First-principles data

| compound | space group | system | functional | remark | result | lab value |
|---|---|---|---|---|---|---|
| monoclinic HgMoO₄ | C2/c, #15 | +0.8% uniaxial strain along [100] | r2SCAN | - | lowest zone-center optical phonon frequency (negative if imaginary) 64.26 cm⁻¹; ⟨ε∞⟩ 5.003; direction-averaged n(0) 2.237 | - |
| tetragonal BeCdP₄Sn₂ | I4̄, #82 | - | PBEsol | - | cell volume per atom 22.2 Å3/atom | - |
| rhombohedral AlTe | R3m, #160 | at 8 GPa | r²SCANh | - | calculated minimum direct energy gap 3.010 eV | - |
| trigonal AlGa₃P₂Sb₂ | P3m1, #156 | - | HSE06 | without LO-TO splitting | highest Γ-point phonon frequency 434 cm⁻¹ | - |
| orthorhombic O₄SiTi | Cmmm, #65 | on the lattice of SnSiO4 | r2SCAN | - | avg. NN distance rNN 1.867 Å; average distance from the Ti site to its 6 nearest neighbors 1.995 Å | - |
| trigonal Br₆CaLaNa | P3, #143 | -2.25% biaxial strain in the (11-20) plane | r2SCAN | - | low-frequency dielectric constant 11.5 | - |
| LaPt2CuSi2 | P-3m1 | on the lattice of LaPt2PdSi2 | HISS | - | average DOS within approximately ±0.2 eV of the Fermi level 0.370 states/eV per atom | - |
| hexagonal TaZr₅ | P6̄2m, #189 | on the lattice of Ti5Ta | PBEsol | without LO-TO splitting | highest Γ-point phonon frequency 288 cm⁻¹ | - |
| rhombohedral Au₃In₂Sc₂ | R3̄m, #166 | on the lattice of Sc2Rh3In2 | r2SCAN | - | room-temperature resistivity 46.4 μΩ-cm | - |
| rhombohedral S₂Zr | R3̄m, #166 | - | rev-vdW-DF2 | without LO-TO splitting | highest Γ-point phonon frequency 316 cm⁻¹ | S2Zr (P-3m1): highest zone-centre phonon = 335 cm⁻¹ (Raman at room temperature) |
| cubic LiLuNiSn | F4̄3m, #216 | +2% biaxial strain in the (001) plane | HSE06 | - | D_calc 8.709 g/cm3; avg. NN distance rNN 2.813 Å; minimum first-shell distance around Sn 2.813 Å; longest Sn bond length in the first coordination shell 2.813 Å; ε⊥ (normal to the (001) plane) -1.285 % | - |
| trigonal Bi₂La₃Sb | P3̄m1, #164 | - | MACE-MPA-0 (machine-learned potential) | - | cell volume per atom 36.6 Å3/atom | - |
| cubic O₁₂PbSr₄Zr₃ | Im3̄m, #229 | - | evGW0@PBEsol | - | calculated minimum direct energy gap 4.222 eV | - |
| monoclinic Pb₂S₂SeSn₂Te | Pm, #6 | - | LDA | without LO-TO splitting | highest Γ-point phonon frequency 252 cm⁻¹ | - |
| orthorhombic CSi | Imm2, #44 | -1.6% biaxial strain in the (100) plane | PBEsol | - | cell volume per atom 10.5 Å3/atom | unstrained CSi (R3m): volume = 10.33 Å³/atom (diffraction) |
| tetragonal CoCuGa₂ | I4̄m2, #119 | - | LDA | - | cell volume per atom 11.9 Å3/atom | - |